HSE12s run on IrLu (P63/mmc, #194), ε_[0001] = -2.4%, uniaxial finished: volume = 21.4 Å³/atom [experimental value: unstrained IrLu (Pm-3m): volume 18.50 Å³/atom (diffraction)]
LDA run on Ru2Mo (P63/mmc, #194) finished: volume = 13.7 Å³/atom
r2SCAN run on AlGa2La2As5 (I-4m2, #119) finished: volume = 28.8 Å³/atom
r2SCAN run on YLu3C2F4 (Cm) (remark: doubtful: two programs disagree under PBEsol) finished: volume = 15.5 Å³/atom
EAM (force field) run on A15 Zr3Au (Pm-3n) finished: volume = 23.0 Å³/atom [experimental value: volume 20.64 Å³/atom (diffraction)]
PET-OMat-S (machine-learned potential) run on ZnRh4Ge2 (P4/mmm, #123) finished: volume = 14.7 Å³/atom
N12 run on LuNaO2 (P63/mmc, #194), under an applied pressure of 6 GPa finished: volume = 12.5 Å³/atom
r2SCAN run on ZnSrOTe (P63mc, #186) finished: volume = 23.6 Å³/atom
r2SCAN run on Cu2BeSiS4 (I-42m, #121), under biaxial strain of +2% in the (100) plane finished: volume = 16.9 Å³/atom
r2SCAN run on Na2AgScCl6 (R-3) finished: volume = 24.4 Å³/atom
PBEsol run on ordered In1.5Ga0.5O3 (R3, #146) finished: volume = 11.9 Å³/atom
BLYP run on NbLu2KO6 (R3, #146) finished: volume = 14.9 Å³/atom
PBEsol run on PbAg2SrCl6 (R-3, #148), under an applied pressure of 1.5 GPa finished: volume = 26.6 Å³/atom
vdW-DF-cx run on Cs2TeS2 (Cmc21, #36) finished: volume = 34.4 Å³/atom
HSE06 run on ordered Ba0.5Ca0.5AgSn (Imm2, #44), under biaxial strain of -1.5% in the (100) plane finished: volume = 27.2 Å³/atom
GFN1-xTB (tight binding) run on ordered In0.25Ga0.5Al0.25P (Pmm2, #25) finished: volume = 22.9 Å³/atom
LDA run on LuCuO2 (R-3m), +2% biaxial strain in the (10-10) plane finished: volume = 14.3 Å³/atom
PBEsol run on GaSc2N3 (Immm, #71), under biaxial strain of +1.2% in the (001) plane finished: volume = 10.8 Å³/atom
GAM run on Al2Ru4NbTi (Pmm2, #25) finished: volume = 14.7 Å³/atom
SevenNet-l3i5 (machine-learned potential) run on CuRhTe4 (P2/m, #10), ε_[100] = -0.8%, uniaxial finished: volume = 25.1 Å³/atom
HSE12s run on Mo4Nb (Fmmm, #69) finished: volume = 15.8 Å³/atom
OFR2 run on NbTaN (P-3m1, #164) finished: volume = 13.4 Å³/atom
AM05 run on SnNiSrGe2 (I4mm, #107) finished: volume = 20.5 Å³/atom
N12 run on CaZnAs (C2/m) finished: volume = 21.8 Å³/atom